DFT results

crystal & space group & theory & remark & atomic volume [Å3/atom] & lab value \\
\hline
V2CAs MAX phase & - & revPBE & - & 12.1 & - \\
skutterudite CeRu4P12 & - & r²SCAN+D4 & - & 15.3 & - \\
LaVI5O16 & No. 14 & RPBE & - & 17.9 & volume = 15.52 Å³/atom (293 K, diffraction) \\
Sm4GaSbS9 & No. 41 & PBE0 & - & 22.9 & volume = 22.52 Å³/atom (293 K, diffraction) \\
tetragonal Ru2Ge3 & - & rVV10 & - & 16.1 & volume = 14.76 Å³/atom (diffraction) \\
francisite (BiCu3O2(SeO3)2Cl) & - & revPBE & - & 16.6 & volume = 14.73 Å³/atom (diffraction) \\
tephroite (manganese orthosilicate) & - & optB86b-vdW & - & 11.5 & volume = 11.62 Å³/atom (diffraction) \\
post-perovskite calcium iridate & - & B3LYP & - & 11.6 & volume = 11.31 Å³/atom (205 K, diffraction) \\
ScNi & No. 221 & HSE06+D3 & - & 14.8 & volume = 15.94 Å³/atom (diffraction) \\
olivine lithium nickel phosphate & - & HSEsol & - & 9.5 & volume = 9.81 Å³/atom (diffraction) \\
chromium arsenide & No. 62 & vdW-DF2 & - & 18.0 & volume = 15.57 Å³/atom (diffraction) \\
hexagonal Pd2Ge & - & revPBE & - & 15.7 & - \\
hexagonal Na3Sb & P63/mmc & LAK & - & 29.2 & volume = 29.48 Å³/atom (diffraction) \\
Heusler Ru2HfSn & No. 225 & HSE06 hybrid DFT & - & 16.3 & - \\
monoclinic samarium oxide & - & PBE+D3 & - & 14.9 & volume = 14.97 Å³/atom (diffraction) \\
bixbyite-type thulium(III) sulfide & - & rVV10 & - & 24.9 & volume = 24.35 Å³/atom (diffraction) \\
alpha-cadmium sulfate & - & HSE06 hybrid DFT & - & 12.6 & volume = 12.12 Å³/atom (diffraction) \\
A15 Mo3Ga & No. 223 & PBE+D3 & - & 14.8 & volume = 15.05 Å³/atom (35 K, diffraction) \\
CdI2-type TiCl2 & P-3m1 & LAK & it relaxed far from the starting structure & 23.3 & - \\
potassium tetrasilicate wadeite & - & BEEF-vdW & - & 12.5 & volume = 12.00 Å³/atom (diffraction) \\
CsCl-type ScAu & - & GGA-PBEsol & - & 18.9 & volume = 19.14 Å³/atom (diffraction) \\
WCl6 & R-3 & HSE06+D3 & - & 25.3 & volume = 25.50 Å³/atom (diffraction) \\
cubic Laves phase GdPt2 & - & HSE06 hybrid DFT & - & 18.8 & volume = 18.54 Å³/atom (diffraction) \\
Cr3Si-type trimolybdenum silicide & - & r²SCAN+D4 & - & 14.5 & volume = 14.61 Å³/atom (diffraction) \\